First-principles data

crystal, symmetry, system, functional, atomic volume [Å³ per atom], measured
CaWSe4, No. 88, -, GGA-PBEsol, 26.8, -
LaAuAgGe2, No. 119, -, r²SCAN, 20.9, -
CoRuPd4Al6, No. 139, -, GGA-PBEsol, 13.5, -
ordered AgGaS1.5Te0.5, No. 5, -1.5% isotropic strain within the (010) plane, PET-OMat-S (machine-learned potential), 24.0, -
TaPt, No. 38, -, MACE-MPA-0 (machine-learned potential), 16.7, -
Al3Sn, No. 221, -, GGA-PBEsol, 19.0, -
In2GaN3, No. 164, -, PET-MAD-S 1.6 (machine-learned potential), 11.5, -
CuAl2-type Zr2Ni, -, +2.25% [110] uniaxial strain, EAM (force field), 17.9, unstrained Zr2Ni (I4/mcm): volume 18.32 Å³/atom (diffraction)
Ti6PdAu, Pm-3, -, GGA-PBEsol, 15.8, -
TaMoInC, P-3m1, -, r²SCAN, 15.1, -
ZrTi2GeO8, No. 47, -, r²SCAN, 10.8, -
MnP-type NiGe, -, -1.5% [010] uniaxial strain, r²SCAN+rVV10, 13.1, unstrained NiGe (Pnma): volume 13.40 Å³/atom (diffraction)